Calculated properties

Within PET-OMAD-S (machine-learned potential), rock-salt ZrN (space group Fm-3m) is found to have a longitudinal speed of sound in a polycrystal of 7.513 km/s, a transverse speed of sound in a polycrystal of 4.251 km/s and an elastic Debye temperature of 618.7 K. In experiments on ZrN (Fm-3m), the Debye temperature is 515 K (B1, calorimetric, computed per mole of metal atoms only, low-temperature specific heat).
Within PBEsol, InAlP₂ (space group P3m1) (+0.8% biaxial strain in the (0001) plane) is found to have a longitudinal speed of sound in a polycrystal of 5.747 km/s, a transverse speed of sound in a polycrystal of 3.173 km/s and an elastic Debye temperature of 369.8 K.
TaWMo₂ (space group Fm3̄m) was studied in PET-MAD-S 1.6 (machine-learned potential), where its longitudinal speed of sound in a polycrystal equals 4.820 km/s, its transverse speed of sound in a polycrystal equals 2.614 km/s and its elastic Debye temperature equals 342.6 K.
Within PBEsol, w-BN (space group P63mc) (-2.4% biaxial strain in the (10-10) plane) is found to have a longitudinal speed of sound in a polycrystal of 16.60 km/s, a transverse speed of sound in a polycrystal of 10.69 km/s and an elastic Debye temperature of 1963 K. Experimentally, unstrained BN (wurtzite, P63mc) has a longitudinal speed of sound of 16000 m/s (orientational average, inelastic X-ray scattering), a transverse speed of sound of 11450 m/s (orientational average, inelastic X-ray scattering) and a Debye temperature of 1400 K (300 K).
beta-HgS (space group F-43m) (at 1 GPa) was studied in PBEsol, where its longitudinal speed of sound in a polycrystal equals 3.328 km/s, its transverse speed of sound in a polycrystal equals 1.397 km/s and its elastic Debye temperature equals 160.6 K. When HgS (cinnabar, P3121) at ambient pressure is measured, the longitudinal speed of sound is 2.4 km/s and the transverse speed of sound is 1.27 km/s. When HgS (phase not stated) at ambient pressure is measured, the Debye temperature is 152 K (calorimetric, extrapolated to 0 K).
Within PBEsol, GaB₂N₂P (space group I4̄m2) (+1.2% biaxial strain in the (001) plane) is found to have a longitudinal speed of sound in a polycrystal of 9.807 km/s, a transverse speed of sound in a polycrystal of 6.084 km/s and an elastic Debye temperature of 936.4 K.
IrRh (space group P4/mmm) was studied in PBEsol, where its longitudinal speed of sound in a polycrystal equals 5.925 km/s, its transverse speed of sound in a polycrystal equals 3.429 km/s and its elastic Debye temperature equals 472.7 K.
Ga4SbN3 (space group P-43m) was studied in PET-OMAD-S (machine-learned potential), where its longitudinal speed of sound in a polycrystal equals 5.624 km/s, its transverse speed of sound in a polycrystal equals 3.068 km/s and its elastic Debye temperature equals 413.4 K.
Within PET-OMAD-S (machine-learned potential), full-Heusler ZrNi₂Ga is found to have a longitudinal speed of sound in a polycrystal of 4.728 km/s, a transverse speed of sound in a polycrystal of 1.743 km/s and an elastic Debye temperature of 246.0 K. In the lab, it shows a Debye temperature of 300 K (cubic L2_1 Heusler, calorimetric, low-temperature specific heat in field above Hc2).
Within PBEsol, Na2O (space group Fm-3m) is found to have a longitudinal speed of sound in a polycrystal of 6.134 km/s, a transverse speed of sound in a polycrystal of 3.626 km/s and an elastic Debye temperature of 494.3 K.
Within PET-OMAD-S (machine-learned potential), griceite (LiF) (at 20 GPa) is found to have a longitudinal speed of sound in a polycrystal of 9.094 km/s, a transverse speed of sound in a polycrystal of 5.379 km/s and an elastic Debye temperature of 944.1 K. As measured, LiF (Fm-3m) at ambient pressure has a Debye temperature of 740 K (calorimetric, specific heat). As measured, LiF (NaCl structure, Fm-3m) at ambient pressure has a transverse speed of sound of 4.305 km/s (polycrystal, derived from elastic constants and density, VRH average). As measured, LiF (rock salt, Fm-3m) at ambient pressure has a longitudinal speed of sound of 7.15 km/s (polycrystal).
Within PBEsol, TiSi₃C₄ (space group P4̄m2) (-2% biaxial strain in the (001) plane) is found to have a longitudinal speed of sound in a polycrystal of 9.721 km/s, a transverse speed of sound in a polycrystal of 4.750 km/s and an elastic Debye temperature of 721.0 K.
Within PET-OMAD-S (machine-learned potential), Tc (space group Fm-3m) is found to have a longitudinal speed of sound in a polycrystal of 5.867 km/s, a transverse speed of sound in a polycrystal of 2.919 km/s and an elastic Debye temperature of 403.9 K. When Tc (A3, P63/mmc) is measured, the Debye temperature is 411 K. When Tc (hcp, P63/mmc) is measured, the longitudinal speed of sound is 6220 m/s (polycrystal, 298 K) and the transverse speed of sound is 3270 m/s (polycrystal, 298 K).
Sn₃Si₅ (space group P4̄3m) was studied in PET-OMAD-S (machine-learned potential), where its longitudinal speed of sound in a polycrystal equals 5.056 km/s, its transverse speed of sound in a polycrystal equals 2.744 km/s and its elastic Debye temperature equals 311.9 K.
Au₂Bi (space group Fd3̄m) was studied in PET-OMAD-S (machine-learned potential), where its longitudinal speed of sound in a polycrystal equals 3.096 km/s, its transverse speed of sound in a polycrystal equals 1.254 km/s and its elastic Debye temperature equals 153.7 K. As measured, it has a Debye temperature of 153 K (cubic Laves phase, single crystal, calorimetric, low-temperature heat capacity).
Within PBEsol, cubic BAs (space group F4̄3m) (+2.25% biaxial strain in the (001) plane) is found to have a longitudinal speed of sound in a polycrystal of 7.492 km/s, a transverse speed of sound in a polycrystal of 4.904 km/s and an elastic Debye temperature of 663.7 K. Experimentally, unstrained BAs (zincblende, F-43m) has a Debye temperature of 800 K.